Simulation summary

crystal, symmetry, case, observed, theory, magnetization M [Bohr magnetons per atom]
AsInMn2Pd4, No. 166, -, -, HSE06, 1.17
Ba2FeMoO6 (barium ferromolybdate), No. 123, -, "Ba2FeMoO6 (Fm-3m): saturation moment per atom = 0.36 μB (powder, SQUID magnetometry)", PBEsol+SOC, 0.36
Fe2PdTe4, No. 12, spins up-up-down-down, -, r²SCAN, 0.00
Fe2Nb, No. 227, -, -, MN15-L, 1.48